DFT-r2SCAN predicts that Mn4LaAs12 (Im-3, #204) has a quadrupole coupling size (Mn) of 8.85 MHz, a highest NQR line (Mn) of 2.48 MHz, a field gradient Vzz (As) of -13.9 ×10²¹ V/m², a field gradient's asymmetry (As) of 0.61, a quadrupole coupling size (As) of 104 MHz and a highest NQR line (As) of 55.3 MHz. r²SCAN+rVV10 gives SrRhBi (P21/m) a colour CIELAB (L*) of 75, a colour CIELAB (a*) of -2, a colour CIELAB (b*) of 8 and a colour CIELAB (C*) of 9. DFT-r2SCAN gives Sr2MgPt4Al3 (P-4m2) a states at the Fermi level of 0.40 per eV per atom. DFT-r2SCAN gives Ga2Zn2Au7 (Imm2, #44) an absorption of a small sphere in water (400 to 700 nm) of 17 μm²/μm³ and an absorption of a small sphere in water (700 to 1350 nm) of 2.5 μm²/μm³. r²SCAN+rVV10 shifted to the HSE06 gap predicts that C6H18Cl3InO3S3 (P-1, #2) has a refractive index at long wavelengths of 1.67, an electronic permittivity of 2.79, a refractive index at 589 nm of 1.69, a birefringence at long wavelengths of 0.061, a birefringence at 589 nm of 0.064 and a Abbe number of 46. DFT-r2SCAN predicts that Fe5TaHf2B2 (P4/mbm, #127) has a states at the Fermi level per eV per atom of its element (Hf 5d) of 0.097, a states at the Fermi level per eV per atom of its element (Ta 5d) of 0.046, a states at the Fermi level per eV per atom of its element (Fe 3d) of 0.21 and a states at the Fermi level per eV per atom of its element (B 2p) of 0.045. r²SCAN+rVV10 gives C9H10O4 (P-1) a volume of 8.5 Å³/atom. As measured, it has a volume of 8.94 Å³/atom (100 K, diffraction). DFT-r2SCAN predicts that Sn2PdIrLa (P21/m, #11) has a unscreened plasma energy of free electrons of 4.16 eV, a least unscreened plasma energy over polarisations of 2.74 eV, a lowest plasmon of 13.61 eV, a plasmonic quality −ε1/ε2 at 633 nm of 0.29, a sunlight absorbed by an opaque piece of 42 % and a daylight through a 10 nm film of 40 %. DFT-r2SCAN gives MgNbPt2 (P4/mmm) an energy of formation of -0.81 eV/atom. DFT-r2SCAN gives In2NiY6 (P-62m, #189) a net moment of 0.35 μB/atom. r²SCAN+U predicts that CuCa2BaF8 (P-1, #2) has a largest spin moment within a sphere of 0.78 μB. r²SCAN+rVV10 shifted to the HSE06 gap gives C14H15N3O3 (P-1, #2) a refractive index at 589 nm (at 40° from b) of 1.54, a refractive index at 589 nm (at 36° from c) of 1.95 and a refractive index at 589 nm (at 35° from a) of 2.28.